## In3TiRh4 (space group #123)
WC results
density of states N(E) averaged over approximately EF ± 0.2 eV: 0.476 states/eV per atom

## stannite-type Cu2HgSnSe4, +4.5% shear, axes [001] and [110]
GAM results
remark: without LO-TO splitting
maximum zone-center phonon frequency (no LO-TO splitting): 204 1/cm

## Cu3VS2Te2 (space group #35)
PET-OMat-S (machine-learned potential) results
lowest zone-centre optic mode frequency (negative when imaginary): 69.66 1/cm

## ordered Mg0.25Cd0.25Zn0.5O (space group #160)
r²SCAN results
average electron effective mass: 0.22 m0

## Ti3RuCN3 (space group #25)
r²SCAN results
volume per atom: 9.8 Å3/atom

## δ-Pd2Al3 (space group P-3m1)
HSE results
volume per atom: 15.9 Å3/atom

## TiSiC2 (space group R3m)
GGA-PBEsol results
remark: without LO-TO splitting
maximum zone-center phonon frequency (no LO-TO splitting): 810 1/cm

## Ti6PtAg (space group #200)
GGA-PBEsol results
longitudinal sound speed in the polycrystalline material: 5.453 km/s
isotropic aggregate VS: 2.759 km/s
Debye temperature from elastic wave velocities: 366.6 K

## IrAu2 (space group #139)
GGA-PBEsol results
Drude plasma energy ħω_p along the c axis: 3.971 eV
mean ρ0 × λ over crystal directions: 8.351 10⁻¹⁶ Ω m²
in-plane ρ0 × λ (⊥ c): 7.018 10⁻¹⁶ Ω m²
c-axis resistivity scaling figure of merit (ρ0λ): 13.47 10⁻¹⁶ Ω m²

## YPd (space group #63), under uniaxial strain of -2.4% in the [010] direction
OFR2 results
volume per atom: 21.6 Å3/atom

## CaAg2Te2 (space group P-3m1)
HSE results
heat of formation: -0.85 eV/atom

## CsNa2H3 (space group #71)
MACE-MPA-0 (machine-learned potential) results
arithmetic mean of the Voigt and Reuss shear moduli: 11.96 GPa
E_Hill: 30.11 GPa
Poisson's ratio νH in the Hill approximation: 0.259
longitudinal sound speed in the polycrystalline material: 3.772 km/s
isotropic aggregate VS: 2.152 km/s
Debye temperature from elastic wave velocities: 264.6 K

## HfMoS3Te (space group #156)
rev-vdW-DF2 results
density of states N(E) averaged over approximately EF ± 0.2 eV: 0.338 states/eV per atom

## MnAlF5 (space group Immm), +2.4% biaxial strain in the (100) plane, other dimensions held
CHGNet 0.3.0 (machine-learned potential) results
lowest zone-centre optic mode frequency (negative when imaginary): 63.07 1/cm

## NiCu4 (space group I4/m), +1.2% biaxial strain in the (001) plane
EAM (force field) results
volume per atom: 11.8 Å3/atom

## ordered CaGa0.5Al0.5 (space group #63)
r²SCAN results
EPC constant λ: 0.496
electron mean free path (EMFP) at room temperature: 5.256 nm

## KTaO3 (space group R-3)
BEEF-vdW results
calculated minimum vertical band gap: 4.634 eV
lab value: KTaO3 (Pm-3m): smallest direct gap 4.15 eV (295 K, spectroscopic ellipsometry)

## wurtzite cadmium(II) selenide, +1.6% biaxial strain parallel to (11-20), zero out-of-plane strain
r²SCAN results
mean NN distance: 2.683 Å
min. Cd–1NN distance: 2.683 Å
longest Cd bond length in the first coordination shell: 2.695 Å

## WPt2 (space group Immm), -0.75% uniaxial strain along [100]
HSE results
remark: without LO-TO splitting
maximum zone-center phonon frequency (no LO-TO splitting): 194 1/cm

## InCu4Sn (space group #216)
HSE results
remark: without LO-TO splitting
maximum zone-center phonon frequency (no LO-TO splitting): 265 1/cm

## CaAuZn2Si (space group #107)
LDA results
remark: without LO-TO splitting
maximum zone-center phonon frequency (no LO-TO splitting): 365 1/cm

## Ni2SnO4 (space group #227), cell parameters taken from Ni2GeO4
r2SCAN+rVV10 results
magnetization M: 0.57 μB per atom

## W2IrRh (space group #123)
r²SCAN results
density of states N(E) averaged over approximately EF ± 0.2 eV: 0.415 states/eV per atom
⟨vF⟩: 7.626 10⁵ m/s
arithmetic mean of the Voigt and Reuss shear moduli: 183.7 GPa
E_Hill: 466.4 GPa
elastic stiffness constant C11: 692.3 GPa
elastic stiffness constant C12: 102.9 GPa

## Mg2NiCu (space group #123)
r²SCAN results
volume per atom: 14.4 Å3/atom

## Mn5Si (space group Cmmm)
WC results
magnetization M: 0.50 μB per atom

## RbLiCdTe2 (space group #119)
GGA-PBEsol results
bulk elastic modulus: 20 GPa

## ilmenite zinc tin trioxide
r²SCAN results
total (electronic + ionic) dielectric constant: 13.8

## MgLa2TiO6 (space group #12)
HISS results
calculated band gap Eg: 5.77 eV

## TiRh2 (space group #65), -0.5% (001) biaxial strain
GGA-PBEsol results
density of states N(E) averaged over approximately EF ± 0.2 eV: 0.694 states/eV per atom
strain energy per atom: 0.759 meV/atom
average in-plane stress (σxx + σyy)/2 (tensile > 0): -1.777 GPa

## AgAsO3 (space group C2/m)
optB88-vdW results
volume per atom: 12.7 Å3/atom
lab value: AgAsO3 (Pca21): volume 13.57 Å³/atom (diffraction)

## Hf3Ru2Cu (space group #123)
r²SCAN results
unit-cell parameter a: 3.212 Å
unit-cell parameter c: 9.790 Å
mass density: 13.17 g/cc
mean NN distance: 2.792 Å

## Bi2GeO5 (space group #36), -0.75% (100) biaxial strain
GGA-PBEsol results
total (electronic + ionic) dielectric constant: 31.5